First-principles data

Compound & Symmetry & System & observed & Method & Remark & Result \\
\hline
In2Al5As6Sb & R3m & - & - & MACE-MPA-0 (machine-learned potential) & - & V/N 25.7 Å³ per atom \\
ordered HfRuSi₀.₅Ge₁.₅ & Amm2, No. 38 & - & - & HSE12s+SOC & - & DOS within ~0.2 eV of EF 0.274 states/eV per atom \\
ordered Ga₀.₇₅Al₀.₂₅N & P3m1, No. 156 & - & Ga0.75Al0.25N (alloy, P63mc): band gap = 3.95 eV (film, 106 nm, 300 K, spectroscopic ellipsometry) & GLLB-SC & - & computed smallest direct gap 3.725 eV \\
Co2 Mn1 Pd1 Pt2 & P4mm, No. 99 & - & - & HSE06 hybrid DFT & - & DOS within ~0.2 eV of EF 0.336 states/eV per atom; spin polarization near EF -34.96 %; maximum atom-resolved spin moment 3.867 μB \\
Mg1 Na2 S4 Sn1 & I4̄, No. 82 & keeping the MgNa₂SnSe₄ lattice & - & DFT-LDA & - & electron band mass 0.29 m_e \\
Ga1 Pd1 & Pm3̄m, No. 221 & - & Ga1 Pd1 (P213): volume = 14.68 Å³/atom (295 K, diffraction) & MS1 & - & V/N 14.4 Å³ per atom \\
wurtzite germanium carbide & P6₃mc, No. 186 & biaxially strained by -2.25% in the (0001) plane & - & GFN1-xTB (tight binding) & - & energy relative to the unstrained structure 16.14 meV atom⁻¹; avg. in-plane stress (+ = tension) -9.604 GPa \\
O8 Ru2 Ta1 V1 & Imm2, No. 44 & biaxially strained by +1.2% in the (010) plane & - & r2SCAN meta-GGA & - & DOS within ~0.4 eV of EF 0.432 states/eV per atom; energy relative to the unstrained structure 5.276 meV atom⁻¹; avg. in-plane stress (+ = tension) 6.473 GPa \\
4H-germanium & P6₃/mmc, No. 194 & - & Ge (Fd-3m): volume = 22.63 Å³/atom (diffraction) & Tersoff (force field) & - & V/N 22.6 Å³ per atom \\
Pb3 Se2 Sn3 Te4 & C2/m, No. 12 & - & - & r2SCAN meta-GGA & doubtful: it includes the strain energy of another functional's geometry & formation energy per atom -0.42 eV per atom \\
C1 Ge1 Si1 & Ima2, No. 46 & - & - & r2SCAN meta-GGA & - & DOS within ~0.2 eV of EF 0.348 states/eV per atom \\
Sc4Sb3Se & Cmmm & - & - & DFT (PBEsol) & - & bulk modulus 75 GPa \\